DFT results

Ge1 Mg4 O8 Si1 (P3m1, trigonal) by DFT-PBE → volume 11.1 Å³ per atom
Al2 Au3 Ni3 (R3m, rhombohedral), under 20 GPa by DFT-PBEsol → volume 12.6 Å³ per atom
CoAl3 (Pm-3m), +1.5% uniaxial strain along [111] by MEAM (force field) → volume 13.9 Å³ per atom
Ba1 Fe2 O6 Pb1 (P4/mmm, tetragonal), under biaxial strain of -1.6% in the (001) plane by DFT-PBE → volume 12.0 Å³ per atom
K1 La1 Nb1 O6 Pb1 (F-43m, cubic), under 2.5 GPa by DFT-PBEsol → volume 14.4 Å³ per atom
Ge3 Hf5 (P6<sub>3</sub>/mcm, hexagonal), under biaxial strain of -0.5% in the (10-10) plane by DFT-r2SCAN → volume 18.7 Å³ per atom
Bi2 Sb2 Sn1 Te7 (P3m1, trigonal) by rev-vdW-DF2 → volume 33.4 Å³ per atom
La2 Lu1 O6 Y1 (P3m1, trigonal), ordering with P3m1 symmetry, 30% of pairs unlike by DFT-PBE → volume 14.9 Å³ per atom
AgPd2Ge (Fm-3m) by DFT-PBEsol → volume 15.1 Å³ per atom
ordered Sn<sub>0.25</sub>Ge<sub>0.75</sub>Se<sub>2</sub> (P-4, tetragonal) by DFT-PBEsol → volume 27.7 Å³ per atom
Hf2W (Cmmm) by DFT (LDA) → volume 18.4 Å³ per atom
BaTaPO2 (P4/mmm) by DFT-PBEsol → volume 16.9 Å³ per atom
Ni4 P10 Pb1 (R3m, rhombohedral) by DFT-PBE → volume 17.1 Å³ per atom
bronze-phase TiO<sub>2</sub>, uniaxially strained by +3.6% along [010] by SevenNet-0 (machine-learned potential) → volume 12.4 Å³ per atom [expt.: unstrained TiO2 (P42/mnm): volume 10.39 Å³/atom (300 K, diffraction)]
Hf1 O6 Zr2 (P-3m1, trigonal) by MACE-MPA-0 (machine-learned potential) → volume 11.3 Å³ per atom
Ge1 Sn2 Te3 (P-3m1, trigonal), uniaxially strained by -1% along [0001] by DFT-PBEsol → volume 29.3 Å³ per atom
ordered Sn<sub>0.25</sub>Si<sub>0.75</sub>O<sub>2</sub> (Immm, orthorhombic) by SevenNet-l3i5+D3(BJ) (machine-learned potential) → volume 8.9 Å³ per atom
Ga1 In1 O6 Y2 (P-6m2, hexagonal), under biaxial strain of +2% in the (0001) plane by MACE-MPA-0 (machine-learned potential) → volume 14.0 Å³ per atom
ordered Sc<sub>0.75</sub>Al<sub>0.25</sub>N (R-3m, rhombohedral), under biaxial strain of +1.5% in the (10-10) plane by DFT-PBE → volume 11.0 Å³ per atom
ordered Ge<sub>0.125</sub>Si<sub>0.875</sub> (Amm2, orthorhombic), under 1.5 GPa by GFN1-xTB (tight binding) → volume 21.9 Å³ per atom
Al2 As1 Ga2 P3 (Pm, monoclinic), uniaxially strained by +0.8% along [100] by PET-OMAD-S (machine-learned potential) → volume 21.0 Å³ per atom
Ba2 Fe1 Hg1 S4 (P4/mmm, tetragonal), under biaxial strain of +0.5% in the (110) plane by DFT-PBEsol → volume 27.5 Å³ per atom
Cd1 Na4 Tl3 (P-4m2, tetragonal), under biaxial strain of -1% in the (100) plane by PET-OMAD-S (machine-learned potential) → volume 24.7 Å³ per atom
SnGe2SiO8 (C2/m) by MACE-MPA-0 (machine-learned potential) → volume 9.9 Å³ per atom
B5 N2 P3 (Imm2, orthorhombic) by PET-MAD-S 1.6 (machine-learned potential) → volume 9.2 Å³ per atom
NaNO2 (Imm2), -3.6% biaxial strain in the (100) plane by DFT-PBEsol → volume 12.8 Å³ per atom [expt.: unstrained NaNO2 (Imm2): volume 13.92 Å³/atom (diffraction)]
ordered Al<sub>0.5</sub>Ga<sub>0.5</sub>P (P3m1, trigonal) by DFT-PBEsol → volume 20.3 Å³ per atom
Li2TaNbS6 (R3), +1% biaxial strain in the (0001) plane by PET-MAD-S 1.6 (machine-learned potential) → volume 19.4 Å³ per atom
Co1 Rh1 (Fd-3m, cubic) by DFT-PBEsol → volume 12.3 Å³ per atom
Al2 La1 O6 Pb1 (R32, rhombohedral) by DFT-PBEsol → volume 10.8 Å³ per atom
Mn1 O6 Sr2 Ti1 (P4/mmm, tetragonal), under 12 GPa by DFT-PBE (remark: not the ground state) → volume 11.1 Å³ per atom
Sb2 Se3 (Pnma, orthorhombic) by CHGNet 0.3.0+D3(BJ) (machine-learned potential) → volume 24.5 Å³ per atom [expt.: volume 27.09 Å³/atom (diffraction)]